DFT results

compound; space group; system; functional; remark; total spin magnetic moment of the cell [μB]; maximum spin magnetic moment on a single atom [μB]; observed
calcium monoaluminate; #11; Ca-site K (K_Ca), on 1 of 4 sublattice sites; PBEsol; doubtful: the moment doesn't fit the electron count, so bands are partly filled on this k-mesh; 0.798; 0.082; -
Na3Mg2BiO6; #12; neutral interstitial Li atom (Li_i), cell size N_atoms = 36; PBEsol; -; 0.926; 0.131; -
Heusler TaCo2Al; -; -; HSEsol; -; 16; 1.348; ordered moment = 0.75 μB (for Co)
Zn3S2Se; #36; Zn-site In (In_Zn) (site 3 of 3), 8.33% In-doped; BLYP; doubtful; 0.220; 0.056; -
Rb2PdN2O4Cl2; #64; neutral interstitial Cu atom (Cu_i), cell size N_atoms = 44; HLE17; -; 1; 0.301; -
ZnV2O4; R3m; neutral O vacancy (site 2 of 4), 28-atom cell; r2SCAN; -; 16; 1.673; -
Sr2Mn2O5; Pbam; Pb substituting for Mn, 1 in 8; r2SCAN+rVV10; not the ground state; 27; 3.327; -
discandium trisulfide; #70; S-site Sb (Sb_S) (site 2 of 2), on 1 of 24 sublattice sites; PBEsol; doubtful; 0.333; 0.111; -
Hf3ZrS5Te3; Pm; neutral Te vacancy (next to 1 Hf and 2 Zr), 24-atom cell; r2SCAN+D3(BJ); doubtful: the moment doesn't fit the electron count, so bands are partly filled on this k-mesh; 1.774; 0.304; -
Bi4Ta2O11; #2; O-site P (P_O) (site 4 of 11), on 1 of 22 sublattice sites; BLYP; -; 0.999; 0.292; -
trirutile Ta2VO6; -; vanadium-site Sc (Sc_V), on 1 of 4 sublattice sites; r2SCAN; "not the ground state; doubtful: the moment doesn't fit the electron count, so bands are partly filled on this k-mesh"; 8.703; 2.225; -
Sr2CaI6; -; neutral I vacancy (next to 3 Sr) in a sheet, 45-atom cell; r2SCAN+D3(BJ)-ATM; -; 1; 0.071; -